Calculated properties

Ge3N4 in #220, -2.25% biaxial strain in the (110) plane, other dimensions held by DFT (PBE) => mean in-plane stress, positive in tension -10.71 GPa
Sn2Ge3SiN8 in #8 by DFT (PBE) (remark: doubtful: it includes the strain energy of another functional's geometry) => formation energy 0.0 eV/atom
Si2CGe in #156, +0.8% uniaxial strain along [11-20] by DFT (PBEsol) => mean transverse strain -0.300 %
ordered CdTe0.75Se0.25 in #215, -1.5% biaxial strain in the (111) plane by PET-OMAD-S (machine-learned potential) => energy relative to the unstrained cell 3.293 meV/atom, mean in-plane stress, positive in tension -1.085 GPa
MgLaScO4 in #107 by mBJ => theoretical band gap 3.9 eV
InGa4N3As2 in R3m by PET-OMAD-S (machine-learned potential) => shear modulus (Hill average) 39.01 GPa, Young's modulus (Hill average) 103.7 GPa, elastic constant C11 148.2 GPa, elastic constant C12 83.25 GPa, elastic constant C13 59.98 GPa, elastic constant C33 212.8 GPa
MnFeCo2 in #44, -2.4% biaxial strain in the (001) plane by DFT (PBEsol) => magnetic moment 2.1 μB/atom
In2GaAlO6 in Cm by SevenNet-0 (machine-learned potential) (remark: without LO-TO splitting) => highest zone-center phonon 720 cm-1
TiNbSi4 in #51, -4.5% biaxial strain in the (001) plane by DFT (LDA) => density of states within about 0.4 eV of the Fermi level 0.365 states/eV per atom
ordered Zr0.5Ti0.5Se2 in #115 by DFT (LDA) => volume 21 Å³/atom [experiment: Zr0.5Ti0.5Se2 (P2/m): volume = 23.13 Å³/atom (diffraction)]
KLaSn2O6 in P4/mmm, +2% biaxial strain in the (110) plane, other dimensions held by r2SCAN+rVV10 => energy relative to the unstrained cell 12.96 meV/atom, mean in-plane stress, positive in tension 7.448 GPa
HfZrSeS3O2, sheet by DFT (PBEsol) => theoretical smallest direct gap 1.160 eV